HSE06@PBE gives the (11-20) face of AlGaP2 (space group R3m, #160) (film 9.7 angstroms in thickness) an electron affinity χ of 4.25 eV.
SevenNet-0 (machine-learned potential) gives CoPtAl2 (space group P4/mmm) a mean atomic volume of 13.1 Å^3/atom.
PBE+D3(BJ) predicts that the neutral Se vacancy (V(Se)) in a sheet of gallium selenide (36-atom simulation cell) has an electron affinity χ of 4.76 eV.
PET-OMAD-S (machine-learned potential) gives the (0001) face of α-scandium (film 12.7 angstroms in thickness) a surface formation energy of 1.16 J m-2.
PBE predicts that Mn substituting for Cu in chalcopyrite CuInS2 (space group I-42d) (1 in 8) has a lattice parameter along the a axis of 5.605 Å, a c-axis lattice parameter of 11.28 Å, an average distance from the dopant site to its 4 nearest neighbors of 2.393 Å and a ΔV/V (per-atom volumes) of 1.718 %.
PBE gives a vanadium substitutional on Zr in HfO8TiZr2 (space group C222, #21) (16.7% V doping) a calculated largest gap near EF of 1.935 eV and a calculated E_gap (HOMO-LUMO) of 0.523 eV.
r2SCAN+SOC predicts that Ta3V3B4 (space group P2/m) has an electronic DOS in a window of about ±0.4 eV centered on the Fermi energy of 0.339 states/eV per atom.
vdW-DF gives an In substitutional on Ni (In(Ni)) in nickel(II) bromide (space group R-3m, #166) (14.3% In doping) a total spin moment ms of the cell of 11 μB and a maximum spin magnetic moment on a single atom of 1.319 μB.
PBEsol predicts that L12 NiPt3 (space group Pm-3m) has a magnetization M of 0.22 μ_B/atom.
PBEsol gives the (110) face of magnesium oxide (film 8.9 angstroms in thickness) a calculated direct gap Eg,dir of 2.095 eV. In the lab, bulk MgO (rock salt, Fm-3m) shows a band gap of 7.83 eV.
HSE06@PBE gives the (100) face of GeSi4Sn (space group Imm2, #44) (6.0 Å film with H-terminated surfaces) a calculated band gap of 1.79 eV.
PBE gives the (11-20) face of AuNaTe (space group P63/mmc, #194) (film 7.1 angstroms in thickness) an electron affinity χ of 3.60 eV.
PBE predicts that CoNb2O6 (space group C2/m) has a maximum spin magnetic moment on a single atom of 2.711 μB.
LDA predicts that monoclinic GaTe (space group C2/m) has a mh* (harmonic average over directions) of 0.296 m₀. When it is measured, the hole mass is 1.34 m_e (monoclinic).
PW91 predicts that a neutral Nb vacancy in HfNbCN (space group R3m) (28-atom cell) has an electronic DOS in a window of about ±0.4 eV centered on the Fermi energy of 0.256 states/eV per atom.
PBE gives a (100) thin film of Ge2Si2TaW (thickness t ≈ 8 Å (ordered-cell indices), Pt substitution at the outermost Ge sites) a mean NN distance of 2.638 Å, a vertical distance between the top and bottom atoms of 7.078 Å and a shortest interatomic distance between a substituted site and the remainder of the film of 2.708 Å.
PW91 gives L12 Fe3Pt (space group Pm-3m) an electronic DOS in a window of about ±0.2 eV centered on the Fermi energy of 1.032 states/eV per atom, a spin polarisation near the Fermi level of -59.54 % and a maximum spin magnetic moment on a single atom of 2.687 μB. Measurements on it find an ordered moment of 2.7 μB (for Fe).
AM05 gives the neutral Ti vacancy (V(Ti)) in CNTaTi (space group P4/mmm, #123) (32-atom simulation cell) an electronic DOS in a window of about ±0.4 eV centered on the Fermi energy of 0.325 states/eV per atom.
PBEsol predicts that F6KMn2Rb (space group Fm-3m, #225) (remark: not the ground state; doubtful) has a mh* (harmonic average over directions) of 1.098 m₀.
PBE gives MoReNi4 (space group C2/m) a mean atomic volume of 12.2 Å^3/atom.
PBE predicts that the (110) face of elpasolite CrF6KRb2 (film 12.7 angstroms in thickness) has a mean NN distance of 2.182 Å, a geometric slab thickness excluding atomic radii of 11.71 Å and a minimum atomic pair distance r_min of 1.894 Å.
r2SCAN gives Br2ClCsGe (space group Cm, #8) a mh* (harmonic average over directions) of 0.192 m₀ and a ΔH_mix relative to CsGeCl3 (R3m) and CsGeBr3 (R3m) of 1.366 meV per atom.
HSE06 predicts that a 2D sheet of InSb3Se2Te4 (space group Pm, #6) (2L) has a calculated direct gap Eg,dir of 0.674 eV.
SCAN predicts that InN4Sc3 (space group Fmmm, #69) has a calculated largest gap near EF of 1.114 eV and a calculated E_gap (HOMO-LUMO) of 1.114 eV.
PBEsol gives the neutral C vacancy (V(C)) in C2HfZr (space group R-3m, #166) (28-atom simulation cell) an electronic DOS in a window of about ±0.4 eV centered on the Fermi energy of 0.199 states/eV per atom.
r2SCAN gives bcc cesium a lattice parameter along the a axis of 6.249 Å, a calculated density of 1.809 g cm⁻³, a mean NN distance of 5.412 Å and an average bond length from Cs to its 8 closest atoms of 5.412 Å. When it is measured, a = 6.141 Å (cI2, 298 K) and the density is 1.87 g/cm³ (293 K).
HSE06@PBE gives a 2D sheet of boron trioxide (space group R-3c, #167) (4L) an ionization energy of 8.71 eV.
PBEsol gives the (11-20) face of BeS2Zn (space group R3m, #160) (film 3.6 angstroms in thickness) an electron affinity χ of 2.80 eV.
PW91 predicts that the (100) face of MoNb (space group Cmmm, #65) (film 12.8 angstroms in thickness) has an E_vac − EF of 3.78 eV.
PBE gives a Mo substitutional on W (Mo(W)) in δ-tungsten mononitride (space group P-6m2, #187) (on 1 of 18 sublattice sites) a substitution energy of -0.63 eV.
PBE gives Ru2Si3WZr3 (space group Amm2, #38) a lattice parameter along the a axis of 3.537 Å, a lattice parameter b of 11.88 Å, a c-axis lattice parameter of 6.966 Å, a calculated density of 8.438 g cm⁻³, a mean NN distance of 2.589 Å and an average bond length from Ru to its 12 closest atoms of 2.851 Å.
PBEsol predicts that the (010) face of MgO2Zn (space group Pmc21, #26) (film 5.6 angstroms in thickness) has a surface formation energy of 1.24 J m-2.